Simulation summary

| Crystal | Space group | Case | Method | Remark | Result | measured |
|---|---|---|---|---|---|---|
| Ir5Ni | Amm2 | - | v2-sregTM | - | DOS within ~0.2 eV of E_F 1.365 states/eV per atom | - |
| ZrPd2Cu | I4/mmm | -4.5% (110) biaxial strain, out-of-plane dimension fixed | DFT (r2SCAN) | - | DOS within ~0.2 eV of E_F 0.355 states/eV per atom; average Fermi velocity 5.581 10⁵ m/s; strain energy 93.10 meV per atom; average in-plane stress (σ_xx + σ_yy)/2 (tensile > 0) -23.72 GPa | - |
| Ag7Cu | C2/m | - | SevenNet-0 (machine-learned potential) | - | B_0 93 GPa | - |
| TiFeNiGa | F-43m | - | DFT-PBEsol | not the ground state | elastic stiffness c12 168.9 GPa; elastic stiffness c44 113.0 GPa; largest atomic spin magnetic moment 0.646 μ_B; Voigt-Reuss-Hill Poisson ratio ν_VRH 0.343; aggregate compressional wave velocity V_P 5.888 km s⁻¹; polycrystalline transverse sound velocity 2.879 km s⁻¹ | - |
| Fe3Pt2Pd5 | P4/mmm | - | DFT (LDA) | doubtful | DOS within ~0.2 eV of E_F 0.876 states/eV per atom; DOS spin polarization near E_F -10.43 %; largest atomic spin magnetic moment 2.928 μ_B | - |
| NbVO4 | Pmn21 | - | HISS | - | cell volume per atom 12.3 A^3/atom | - |
| Sc3HfCo4 | Pmmm | AFM stacking of FM (100) layers | GAM | - | DOS within ~0.4 eV of E_F 0.599 states/eV per atom; largest atomic spin magnetic moment 0.634 μ_B | - |
| Zr3TiC2Ge2 | P3m1 | - | PET-MAD-S 1.6 (machine-learned potential) | - | enthalpy of formation -0.92 eV per atom | - |
| CrPd6Zn | P4/mmm | spiral magnetic structure, 120° turn angle | DFT-PBEsol | - | total magnetic moment per atom 0.00 μB per atom | - |
| HfZrTiNi4As3P | Pm | under biaxial strain of -2% in the (001) plane | DFT-PBEsol | - | cell volume per atom 14.4 A^3/atom | - |
| Ti2InN | R-3m | - | MACE-MPA-0 (machine-learned potential) | - | B_0 138 GPa | - |
| LaNi7O12 | Im-3 | under 6 GPa pressure | DFT (r2SCAN) | - | cell volume per atom 9.1 A^3/atom | - |
| AgSb2F12 | P-1 | +1.6% (001) biaxial strain, out-of-plane dimension fixed | HSE06+D3(BJ) | doubtful: the average over energy may be far from the value at the Fermi level itself, and can even change the other way | DOS within ~0.4 eV of E_F 0.169 states/eV per atom | - |
| B-Ta2O5 | C2/c | +1.5% biaxial strain in the (001) plane, other dimensions held | hybrid DFT (HSE06) | - | calculated direct band gap 4.673 eV; strain energy 5.676 meV per atom; average in-plane stress (σ_xx + σ_yy)/2 (tensile > 0) 5.400 GPa | unstrained Ta2O5 (Amm2): band gap = 4.0 eV (powder, diffuse reflectance) |
| Ni5Si2 | C2/c | at the lattice parameters of Pd5Si2 | DFT (r2SCAN) | - | calculated bandgap 0.00 eV | - |
| Hg2CdSn2S5 | R3m | - | hybrid DFT (HSE06) | - | calculated bandgap 0.00 eV | - |
| CaGa2Po4 | I422 | - | hybrid DFT (HSE06) | doubtful: it includes the strain energy of another functional's geometry | enthalpy of formation -0.60 eV per atom | - |
| Hf4Pt4TlInSb2 | I-4 | - | r2SCAN+rVV10 | - | calculated bandgap 0.96 eV | - |
| NbRu4Al3 | Cmmm | - | r2SCAN-L | - | DOS within ~0.4 eV of E_F 0.486 states/eV per atom | - |
| Sr4CaO5 | I4/m | - | DFT (r2SCAN) | - | cell volume per atom 16.6 A^3/atom | - |
| Fe5PtPdNi | Amm2 | - | DFT (r2SCAN) | - | total magnetic moment per atom 1.99 μB per atom | - |
| C4HAs5 | P21/c | - | PET-OMAD-S+D3(BJ) (machine-learned potential) | without LO-TO splitting | maximum zone-center phonon frequency (no LO-TO splitting) 2966 cm⁻¹ | - |
| GaB3N4 | Imm2 | under 6 GPa pressure | r2SCAN+D3(BJ) | - | electron effective mass 0.43 m0 | - |
| AuS2Cl | C2221 | +1% [100] uniaxial strain, lateral dimensions fixed | DD-r2SCANH | - | calculated bandgap 1.88 eV | - |
| Ti3S2Te4 | P3m1 | - | rev-vdW-DF2 | - | enthalpy of formation -0.97 eV per atom | - |
| Pt4NiCd | P4/mmm | - | PBEsol+SOC | - | DOS within ~0.2 eV of E_F 1.007 states/eV per atom; largest atomic spin magnetic moment 0.642 μ_B; maximum absolute m_orb over all atomic sites 0.054 μ_B | - |
| Na2LiRhH6 | P-3m1 | - | MACE-MPA-0 (machine-learned potential) | - | B_0 26 GPa | - |
| Ag3NbP2Cl2 | Fmm2 | - | SevenNet-0 (machine-learned potential) | doubtful: it includes the strain energy of another functional's geometry | enthalpy of formation -0.24 eV per atom | - |
| CaH2 | P42/mnm | - | DFT (r2SCAN) | - | median optical transition energy E_med 7.072 eV; energy difference ΔE with respect to the P63/mmc phase 62.36 meV per atom | - |
| Ba2Lu2O5 | C2/m | - | DFT-PBEsol | - | median optical transition energy E_med 8.129 eV | - |
| HfZr2Ni4Ge4 | Immm | uniaxial [100] strain of +0.5% | PET-OMat-S (machine-learned potential) | - | cell volume per atom 15.2 A^3/atom | - |
| kesterite Cu2ZnSiS4 | - | - | hybrid DFT (HSE06) | - | elastic-constant Debye temperature T_D 381.6 K | - |